Calculated properties

In the lab, Ga2AlN3 (alloy, P63mc) shows a band gap of 4.09 eV (film, photoluminescence peak). Within HSE06, trigonal Ga2AlN3 (P31m) is found to have a calculated largest Eg near the Fermi energy of 3.959 eV and a calculated occupied-unoccupied gap of 3.959 eV.